First-principles data

Formula & Space group & System & Functional & Remark & Result & experiment \\
\hline
YScInN₃ & P-3m1 & P-3m1 order with 0% unlike pairs & DFT (PBE) & - & atomic volume 13.1 Å3/atom & - \\
fluorite-type silica & - & - & SevenNet-0 (machine-learned potential) & - & total-energy difference E − E_C2221 1222 meV per atom & - \\
cesium iodide & P6₃/mmc & at 1 GPa & PET-MAD-S 1.6 (machine-learned potential) & - & Hill-averaged shear modulus GH 3.81 GPa; Young's modulus E in the Hill approximation 10.44 GPa; elastic stiffness coefficient c11 13.99 GPa; elastic stiffness coefficient c12 12.07 GPa; elastic stiffness coefficient c13 12.10 GPa; elastic stiffness coefficient c33 22.56 GPa & CsI (CsCl type, Pm-3m) at ambient pressure: shear modulus 7.3 GPa; CsI (cubic, Pm-3m) at ambient pressure: Young's modulus 18 GPa (293 K, polycrystal average from single-crystal data) \\
MgCo₃O₄ & Cm & - & DFT (PBE) & - & mean distance between the cobalt site and the 4 closest atoms 1.981 Å & - \\
In2AlAs3 & P3m1 & - & SevenNet-0 (machine-learned potential) & - & atomic volume 27.5 Å3/atom & - \\
HfZrN₂ & P4/mmm & -3% biaxial strain in the (001) plane & WC & - & density of states N(E) averaged over approximately EF ± 0.2 eV 0.293 states/eV per atom; mean magnitude of the group velocity on the Fermi surface 10.31 10⁵ m/s & - \\
SnSeTe & - & isolated sheet, on the lattice of MoSeTe & DFT (PBE) & doubtful & density of states N(E) averaged over approximately EF ± 0.2 eV 0.516 states/eV per atom & - \\
magnesium germanium nitride & P3m1 & - & GW (G₀W₀@PBE) & - & calculated band-gap energy 1.30 eV & MgGeN2 (Pna21): band gap 4.28 eV (film, optical transmittance) \\